DFT results

Formula	Space group	System	experiment	Method	Remark	Atomic volume [A^3/atom]
HgO	Pm-3n	-	HgO (Imm2): volume 16.13 Å³/atom (diffraction)	DFT-PBEsol	-	21.5
MgRuAl	Pmmm	-	-	DFT-PBEsol	-	18.1
PbSiC	Imm2	-	-	DFT-PBEsol	-	18.6
Ti2N2O	I4/mmm	-	-	SevenNet-0+D3(BJ) (machine-learned potential)	-	14.1
Pb4CdTeSe4	I4/m	-	-	BEEF-vdW	-	30.8
B1 MgSe	-	-	-	PET-OMat-S (machine-learned potential)	-	20.9
La4Y2O9	P-3m1	-	-	DFT-r2SCAN	-	15.5
Zr3TiP2Te4	Pm	-	-	HSE06+D3(BJ)	-	22.3
CuNbO3	C2/m	+3% biaxial strain in the (100) plane	unstrained CuNbO3 (C2/m): volume 13.54 Å³/atom (diffraction)	DFT-r2SCAN	-	14.4
CaSnTe2	C2/m	-	-	r2SCANh+SOC	-	32.5
Mg2ZnCdPt2O8	Imm2	+1% uniaxial strain along [010]	-	MACE-MPA-0+D3(BJ) (machine-learned potential)	-	11.8
Zr2VMoGa2	P-4m2	-	-	PET-OMat-S (machine-learned potential)	-	17.6
Co2AlSi2	P-3m1	+3% biaxial strain in the (0001) plane	-	PET-OMat-S (machine-learned potential)	-	13.0
tetragonal Ba2YTaO6	-	-	-	DFT-r2SCAN	-	15.1
ZrTi2GeO8	Pmmm	-	-	DFT-r2SCAN	-	10.8
HgZnTe2	P-4m2	-	-	Stillinger-Weber (force field)	-	30.9
ZrSe3	P21/m	-1.5% biaxial strain in the (001) plane	unstrained ZrSe3 (P21/m): volume 23.74 Å³/atom (diffraction)	rVV10	-	24.3
BaSrGa2Al2	P4mm	-	-	DFT-HSE06	-	26.7
LaYC4	Cmmm	-	-	HSEsol	-	15.1
MgHfN2	I4_1/amd	+1.2% uniaxial strain along [100]	-	DFT-PBEsol	-	11.2
trigonal Se	-	-0.75% uniaxial strain along [1-100]	unstrained Se (P3121): volume 27.26 Å³/atom (diffraction)	optB88-vdW	doubtful: it relaxed to a cell whose proportions differ from the given one's by over 8%	26.8
HfPdNiCu	Pmmm	-	-	DFT-PBEsol	-	14.0
ordered Ga0.5Al0.5N	P4/nmm	-	-	DFT (LDA)	-	8.7
V5Fe3	Cmmm	-	-	DFT-PBEsol	-	11.6